Simulation summary

When Eu(H2SO4)2(HSO4)2 (P-1) is calculated with DFT-HSE06, the theoretical min. direct gap is 3.75 eV.
When K3NaMo2O8 (C2/c) is calculated with DFT-HSE06, the theoretical min. direct gap is 6.00 eV and the theoretical SOC-corrected band gap is 5.98 eV.
We ran DFT-HSE06 on Li3CeU2S6 (C2/m) and found that its theoretical min. direct gap is 0.40 eV.
We ran DFT-HSE06 on Ga5P3Se3 (Pmm2) and found that its theoretical min. direct gap is 1.70 eV and its theoretical SOC-corrected band gap is 1.58 eV.
We ran DFT-HSE06 on C9H10NO12Tb (P-1) (remark: 4f levels left out) and found that its theoretical min. direct gap is 4.74 eV.
When Co3(PO4)2·H2O (P21/c) is calculated with r²SCAN+U, the theoretical min. direct gap is 3.45 eV.
When Ba3YbRu2O9 (P63/mmc) is calculated with DFT-HSE06, the theoretical min. direct gap is 1.51 eV.
We ran DFT-HSE06 on CoTe6O13 (P-1) and found that its theoretical min. direct gap is 3.94 eV and its theoretical SOC-corrected band gap is 3.86 eV.
When SrZn2AsN (Cmcm) is calculated with DFT-r2SCAN, the theoretical min. direct gap is 0.34 eV.
When Cs3La2NpSe6 (C2/m) is calculated with r²SCAN+rVV10, the theoretical min. direct gap is 1.18 eV and the theoretical SOC-corrected band gap is 0.97 eV.
When half-Heusler HfIrSb is calculated with GW (G0W0 from r²SCAN), the theoretical min. direct gap is 1.51 eV, the QP renormalization factor Z_VBM is 0.79, the spectral weight of the quasiparticle peak at the CBM is 0.81, the theoretical SOC-corrected band gap is 1.37 eV and the theoretical smallest same-k valence-to-conduction gap with SOC is 1.37 eV.
We ran DFT-HSE06 on CaTiO3 (R-3c) and found that its theoretical min. direct gap is 3.89 eV and its theoretical SOC-corrected band gap is 3.88 eV. When CaTiO3 (orthorhombic perovskite, Pnma) is measured, the smallest direct gap is 3.5 eV (Gamma-Gamma, approximate) and the band gap is 3.62 eV (powder, 300 K, UV-vis diffuse reflectance).
When LiAgPu2Se4 (P2/m) is calculated with DFT-HSE06, the theoretical min. direct gap is 1.95 eV.
When AgInGa2Br8 (P-3) is calculated with DFT-HSE06, the theoretical min. direct gap is 3.87 eV and the theoretical SOC-corrected band gap is 3.77 eV.
When BaDy2NiO5 (Immm) is calculated with DFT-HSE06 (remark: 4f levels left out), the theoretical min. direct gap is 3.85 eV.
When Ba5Bi2OSe (P4/mmm) is calculated with DFT-HSE06, the theoretical min. direct gap is 1.01 eV, the theoretical SOC-corrected band gap is 0.44 eV and the theoretical smallest same-k valence-to-conduction gap with SOC is 0.44 eV.